Simulation summary

| Formula | Symmetry | Case | measured | Theory | Remark | Result |
|---|---|---|---|---|---|---|
| triclinic In$_4$AlP$_2$Sb$_3$ | P1 | neutral vacant Sb site (site 3 of 3), supercell size: 30 atoms | - | DFT (r2SCAN) | - | calculated widest gap near the Fermi level 0.236 eV; calculated gap between filled and empty levels 0.000 eV |
| CdI2-type hafnium disulfide | - | Fe replacing Hf, substituted fraction x = 1/9 | undoped HfS2 (P-3m1): band gap 2.0 eV (indirect) | DFT (r2SCAN) | - | calculated widest gap near the Fermi level 0.597 eV; calculated gap between filled and empty levels 0.000 eV |
| tetragonal W$_2$MnB$_2$ | P4/mbm | - | - | DFT (LDA) | not the ground state | density of states within about 0.4 eV of the Fermi level 0.623 states/eV per atom; spin polarisation near the Fermi level 20.28 %; largest spin moment on one atom 1.627 μB |
| wurtzite magnesium selenide | P6$_3$mc | P replacing Se, substituted fraction x = 1/24 | - | DFT (r2SCAN) | - | substitution energy 3.17 eV |
| tetragonal ScAgTe$_2$ | P$\bar{4}$2$_1$m | (101) surface, 15.1 Å thick film | - | hybrid DFT (HSE06) | - | surface energy 0.45 J/m2 |
| LaNiCu2 | R3m | (11-20) surface, 4.1 Å film | - | DFT (r2SCAN) | - | mean distance to the nearest neighbour 2.382 Å; distance between the film's outermost nuclei 2.234 Å; shortest distance between two atoms 2.310 Å |
| hexagonal ditungsten trinitride (W$_2$N$_3$) | P6$_3$/mmc | - | - | LDA (VWN) | - | density of states within about 0.4 eV of the Fermi level 0.406 states/eV per atom |
| monoclinic Ni$_7$Zn$_3$ | C2/m | (110) surface, 10.3 Å thick film | - | DFT-PBEsol | - | net moment 0.20 μB/atom |
| tetragonal CuMnTe$_2$ | P$\bar{4}$m2 | - | - | PBEsol+DMFT | - | largest lasting moment of a d shell in the paramagnet 4.105 μB; largest instantaneous moment of a d shell 4.188 μB |
| orthorhombic Sr$_2$HfTe$_4$ | Pbam | (100) surface, 8.2 Å thick film | - | LAK | - | electron affinity 3.51 eV |
| Ta6RhPt5 | Immm | - | - | DFT (r2SCAN) | - | density of states within about 0.4 eV of the Fermi level 0.545 states/eV per atom |
| PrPdGa | Pnma | - | - | HISS | - | net moment 0.71 μB/atom |
| tetragonal Hf$_2$TaNbC$_4$ | I4/mmm | neutral N interstitial defect, supercell size: 32 atoms | - | hybrid DFT (HSE06) | - | density of states within about 0.4 eV of the Fermi level 0.224 states/eV per atom |
| orthorhombic Ti$_2$Ni$_2$GeSi | Pmc2$_1$ | (010) surface, 7.0 Å thick film | - | vdW-DF-cx | doubtful: it includes the strain energy of another functional's geometry | surface energy 2.69 J/m2 |
| MnO | P42/mmc | - | MnO (rocksalt with rhombohedral distortion below the Neel temperature, Fm-3m): ordered moment 4.892 μB (for Mn) | WC | - | density of states within about 0.4 eV of the Fermi level 0.534 states/eV per atom; spin polarisation near the Fermi level 8.12 %; largest spin moment on one atom 3.487 μB |
| B2 YbCd | - | - | - | r2SCAN+rVV10 | - | density of states within about 0.4 eV of the Fermi level 5.420 states/eV per atom |
| CuInO3 | R3m | Cl substituting for O (site 3 of 3), 1 in 21 | - | DFT (r2SCAN) | - | lattice constant a 3.420 Å; lattice constant c 17.24 Å; mean distance from the doped site to its nearest neighbour 2.106 Å; change in volume per atom 3.403 % |
| VBr2 | P-3m1 | neutral Br interstitial, 27-atom cell | - | r2SCAN+D3(BJ) | not the ground state | largest shift of a host atom 0.974 Å |
| monoclinic NbWMo$_2$Te$_8$ | Pm | Sb replacing Te (site 7 of 8), substituted fraction x = 1/32 | - | rVV10 | - | substitution energy 0.64 eV |
| Sr2PdO4 | Pbam | - | - | HISS+SOC | - | calculated smallest direct gap 3.341 eV; hole mass (harmonic mean over directions) 1.661 m_e |
| orthorhombic Nd$_2$Ni$_2$Al | Immm | - | - | SevenNet-0 (machine-learned potential) | - | energy of formation -0.47 eV/atom |
| YTaN2O | Pmc21 | (010) surface, 10.9 Å film | - | DFT-PBEsol | - | electron affinity 3.06 eV |
| tetragonal indium arsenide (InAs) | P4$_2$/mnm | (001) surface, 10.8 Å thick film | InAs (F-43m): ionisation energy 5.31 eV (photothreshold) | mTASK | - | ionization energy 4.94 eV |
| orthorhombic GeSbTe | Pnna | 2D form, 1L nanosheet | - | DFT (r2SCAN) | - | electron affinity 3.73 eV |